Within MACE-MPA-0 (machine-learned potential), Ag1 H2 Na1 O2 (Pm) (remark: doubtful: it relaxed to a cell whose proportions differ from the given one's by over 8%) is found to have a V/N of 11.9 Å³ per atom.
Within DFT-PBEsol, In2BiBr (Imm2) is found to have a ΔHf of -0.28 eV atom⁻¹.
Within DFT-PBEsol, Al1 Se4 V1 (I4̄) is found to have a lowest zone-center optical phonon frequency (negative if imaginary) of 53.68 cm-1.
As1 Co2 S2 Sb1 (P2₁) (+0.8% biaxial strain in the (001) plane) was studied in DFT-PBE, where its d_max from As to its first coordination shell equals 2.428 angstrom and its (001) out-of-plane strain equals -0.281 %.
Au2 O3 Sc2 Se3 (C2) (+0.5% uniaxial strain along [100]) was studied in PET-OMAD-S+D3(BJ) (machine-learned potential), where its V/N equals 16.7 Å³ per atom.
Within rVV10, Bi1 Nb1 O6 Sn2 (Pmm2) is found to have an a of 3.924 angstrom, a b-axis lattice constant of 8.025 angstrom, a cell length c of 5.416 angstrom, a ρ_calc of 6.186 g/cm^3 and a nearest-neighbor distance averaged over all atoms of 2.078 angstrom.
BiSbO₄ (bismuth antimonate) (Cmmm) (+2.4% uniaxial strain along [001], other dimensions held) was studied in PBE+D3, where its E_strain equals 6.857 meV/atom and its σ (uniaxial, tension positive) equals 5.998 GPa.
orthorhombic iron disulfide (+3% biaxial strain in the (001) plane) was studied in DFT-PBE, where its a equals 4.568 angstrom, its b-axis lattice constant equals 5.573 angstrom, its cell length c equals 3.343 angstrom, its ρ_calc equals 4.681 g/cm^3, its nearest-neighbor distance averaged over all atoms equals 2.258 angstrom and its min. S–1NN distance equals 2.258 angstrom. In the lab, FeS2 (marcasite, Pnnm) shows a = 4.447, b = 5.429, c = 3.385 Å (single crystal, 160 K, Pnnm setting, single-crystal X-ray diffraction, on the paper's own axes). In the lab, unstrained FeS2 (marcasite, Pnnm) shows a density of 4.8 g/cm³.